Within LDA (VWN), a slab model of the (001) surface of C2 Hf3 N1 (≈14 Å thick, C → P substitution at the outermost C sites) is found to have a density of states within about 0.2 eV of the Fermi level of 0.501 states/eV per atom.
A (010) slab of Si1 Te6 Ti2 (space group C2/m, monoclinic) (film 3.6 angstroms in thickness) was studied in revPBE (remark: doubtful: it includes the strain energy of another functional's geometry), where its surface energy equals 0.1 J/m².
Within PBEsol+SOC, a (11-20) slab of Re1 Ru1 (space group R-3m, rhombohedral) (film 9.5 angstroms in thickness) is found to have a density of states within about 0.2 eV of the Fermi level of 1.009 states/eV per atom.
When As2 Ca1 Cd2 (P-3m1) is measured, the volume is 23.99 Å³/atom (diffraction). Within PBEsol, As2 Ca1 Cd2 (space group P-3m1, trigonal) is found to have a volume of 23 Å³ per atom.
Within LDA, Cs1 H6 K1 O6 Sn1 (space group R3, rhombohedral) is found to have an electron effective mass of 0.41 electron masses.
Within HSE06@PBE, N4 O3 Si3 Y2 (space group P-421m, tetragonal) is found to have a calculated band gap of 4.2 eV.
Within GFN1-xTB (tight binding), Si1 Sn1 (space group I-4m2, tetragonal) is found to have a volume of 27 Å³ per atom.
Within r²SCAN, a neutral C interstitial in Sc6CdIn (space group P-6m2) (24-atom cell) (remark: doubtful) is found to have a density of states within about 0.4 eV of the Fermi level of 1.024 states/eV per atom.
CdI2-type palladium ditelluride was studied in PBE (remark: doubtful), where its mean Fermi velocity equals 6.026 10⁵ m/s.
A (11-20) slab of As2 Ga3 N1 (space group P3m1, trigonal) (film 7.5 angstroms in thickness) was studied in PBE, where its surface energy equals 0.2 J/m².
Within LDA, a (10-10) slab of TaN (tantalum nitride) (space group P63/mmc, hexagonal) (film 7.6 angstroms in thickness) (remark: doubtful: it includes the strain energy of another functional's geometry) is found to have a surface energy of 2.7 J/m².
Within PBEsol, a two-dimensional crystal of Hf1 S4 Zr1 (space group C2/m, monoclinic) (2-layer stack) is found to have an ionization energy of 6.6 eV.
A neutral Sr-on-Ti antisite in cubic SrTiO3 (space group Pm-3m) (35-atom cell) was studied in PBE, where its largest spin moment on one atom equals 0.110 μB.
When TiO2 (phase not stated) is measured, the density is 4.26 g/cm³ (theoretical density). TiO2 (space group P3121) was studied in PBEsol, where its lattice constant a equals 5.712 Å, its lattice constant c equals 6.273 Å, its density equals 2.244 g/cm³, its mean distance to the nearest neighbour equals 1.808 Å and its shortest distance between two atoms equals 1.808 Å.
A sheet of WSSe (space group R3m) (1 layer) was studied in PBE+D3(BJ) (remark: doubtful), where its electron affinity equals 3.2 eV.
A (010) slab of Hf1 N2 Ti1 (space group Pmmn, orthorhombic) (film 6.6 angstroms in thickness) was studied in PBE, where its density of states within about 0.2 eV of the Fermi level equals 0.390 states/eV per atom.
S3 Se5 Ta2 W2 (space group P3m1, trigonal) was studied in rVV10, where its density of states within about 0.4 eV of the Fermi level equals 0.373 states/eV per atom.
Within PBEsol, B1 Co1 Pt1 (space group Fmmm, orthorhombic) (remark: doubtful: the average over energy may be far from the value at the Fermi level itself, and can even change the other way) is found to have a density of states within about 0.4 eV of the Fermi level of 0.885 states/eV per atom and a spin polarisation near the Fermi level of -45.89 %.
The (100) surface of matlockite (PbFCl) (space group P4/nmm) (6.1 Å film) was studied in RPBE, where its electron affinity equals 2.8 eV.
Cd1 S1 Se1 Te2 Zn3 (space group Cm, monoclinic) was studied in PBE+D3, where its hole mass (harmonic mean over directions) equals 0.211 m_e.
Within PBEsol+D3(BJ), the neutral V_{In} defect (site 2 of 3) in Al2 As2 In3 P3 (space group Cm, monoclinic) (30-atom simulation cell, with respect to the elemental phases) (remark: doubtful: it includes the strain energy of another functional's geometry) is found to have a formation energy of 3.0 eV.
Experimentally, CdO (Fm-3m) has a Debye temperature of 450 K. CdO (cadmium oxide) (space group F-43m, cubic) was studied in r²SCAN, where its longitudinal speed of sound in a polycrystal equals 4.440 km/s, its transverse speed of sound in a polycrystal equals 1.547 km/s and its elastic Debye temperature equals 206.4 K.
Within PBE+rVV10L+U, S2 Se3 Te1 Zn6 (space group P2, monoclinic) is found to have a hole mass (harmonic mean over directions) of 0.372 m_e.
A (100) slab of delta-NbNi3 (film 4.3 angstroms in thickness) was studied in MACE-MPA-0 (machine-learned potential), where its surface energy equals 2.0 J/m².
Al2 Ga2 P1 Sb3 (space group Amm2, orthorhombic) was studied in LDA, where its calculated gap between filled and empty levels equals 0.170 eV.
The (100) surface of Si2CGe (space group Pmn21) (8.4 Å film) was studied in PBE, where its ionization energy equals 4.9 eV.
The neutral V_{N} defect (site 8 of 8) in Hf2 N8 Si3 Zr1 (space group P1, triclinic) (cell size N_atoms = 28) was studied in PBE, where its net spin moment of the cell equals 1 μB and its largest spin moment on one atom equals 0.178 μB.
Ge6 Sb2 Si10 W9 (space group Cm, monoclinic) (closely spaced dopants) was studied in PBE, where its lattice constant a equals 8.822 Å, its lattice constant b equals 9.957 Å, its lattice constant c equals 9.962 Å and its shortest distance between the two Sb atoms equals 2.889 Å.
A (010) slab of Al1 Cu1 Ni1 (space group Imm2, orthorhombic) (film 6.6 angstroms in thickness) was studied in PBE, where its work function equals 4.4 eV.
Within r²SCAN, a (11-20) slab of Co1 Ni1 Ru1 (space group P3m1, trigonal) (film 3.8 angstroms in thickness) (remark: doubtful) is found to have a work function of 4.2 eV.
Measurements on Mg3La (Fm-3m) find a formation enthalpy of -12.9 kcal/mol (298 K). Within r²SCAN, D03 Mg3La (remark: doubtful: it includes the strain energy of another functional's geometry) is found to have a formation energy of -0.2 eV per atom.
Within PBEsol, the neutral V_{Sc} defect (site 1 of 2) in In1 N2 Sc1 (space group P-3m1, trigonal) (cell size N_atoms = 36) is found to have a mean outward shift of the defect site's first shell of neighbours of 0.159 Å and a largest shift of a host atom of 0.173 Å.